{"formula": "NbNi2TeSe", "sg": "Pnma", "xc": "r²SCAN+rVV10", "mean atomic volume [Å³/atom]": 18.5}
{"formula": "Ta3V8Al", "sg": "P3m1", "xc": "r2SCAN", "mean atomic volume [Å³/atom]": 14.7}
{"formula": "Y8InSn5", "sg": "I-4", "xc": "r2SCAN", "mean atomic volume [Å³/atom]": 28.8}
{"formula": "RbAl3P6O20", "sg": "C2221", "experimental value": "volume = 12.64 Å³/atom (diffraction)", "xc": "r2SCAN", "mean atomic volume [Å³/atom]": 12.8}
{"formula": "IrPtAg", "sg": "P4/nmm", "xc": "r2SCAN", "mean atomic volume [Å³/atom]": 15.4}
{"formula": "Sr2CaV2O8", "sg": "R-3m", "xc": "r2SCAN", "mean atomic volume [Å³/atom]": 13.7}
{"formula": "YMg11Pd", "sg": "C2/m", "xc": "r2SCAN", "mean atomic volume [Å³/atom]": 22.2}
{"formula": "NiTeI2", "sg": "P2_1/m", "xc": "r²SCAN+U+rVV10", "mean atomic volume [Å³/atom]": 32.9}
{"formula": "TaTeCl9", "sg": "P-1", "xc": "r²SCAN+rVV10", "mean atomic volume [Å³/atom]": 27.1}
{"formula": "KNpMoO6", "sg": "P-31c", "xc": "r2SCAN", "mean atomic volume [Å³/atom]": 16.6}
{"formula": "Ag3Cl8", "sg": "C2/m", "xc": "r²SCAN+rVV10", "mean atomic volume [Å³/atom]": 24.6}
{"formula": "Cs4Tl3AgBr8", "sg": "R-3m", "xc": "r²SCAN+rVV10", "mean atomic volume [Å³/atom]": 39.0}
{"formula": "Y2CuSi3", "sg": "Imm2", "xc": "r2SCAN", "mean atomic volume [Å³/atom]": 18.6}
{"formula": "LiTl3Te2", "sg": "Ibam", "xc": "r²SCAN+rVV10", "mean atomic volume [Å³/atom]": 31.7}
{"formula": "Sr3LaMn2O8", "sg": "Amm2", "xc": "r²SCAN+U", "mean atomic volume [Å³/atom]": 13.2}
{"formula": "Dy2Rh3Si5", "sg": "C2/c", "xc": "r2SCAN", "mean atomic volume [Å³/atom]": 16.2}
{"formula": "Mg3ZrCo8", "sg": "P3m1", "xc": "r2SCAN", "mean atomic volume [Å³/atom]": 13.4}
{"formula": "MgPt3Zn2", "sg": "P4/mmm", "xc": "r2SCAN", "mean atomic volume [Å³/atom]": 14.6}
{"formula": "KCdBr2F", "sg": "P21/m", "xc": "r²SCAN+rVV10", "mean atomic volume [Å³/atom]": 27.2}
{"formula": "Lu5Y11O24", "sg": "P1", "xc": "r2SCAN", "mean atomic volume [Å³/atom]": 14.6}
{"formula": "SrCuZn", "sg": "C2/m", "xc": "r2SCAN", "mean atomic volume [Å³/atom]": 22.6}
{"formula": "CrPdAu2", "sg": "Fm-3m", "xc": "r2SCAN", "mean atomic volume [Å³/atom]": 16.5}
{"formula": "HgVF6", "sg": "R-3", "xc": "r2SCAN", "mean atomic volume [Å³/atom]": 14.0}
{"formula": "EuAg2SiSe4", "sg": "I222", "xc": "r²SCAN+rVV10", "mean atomic volume [Å³/atom]": 24.1}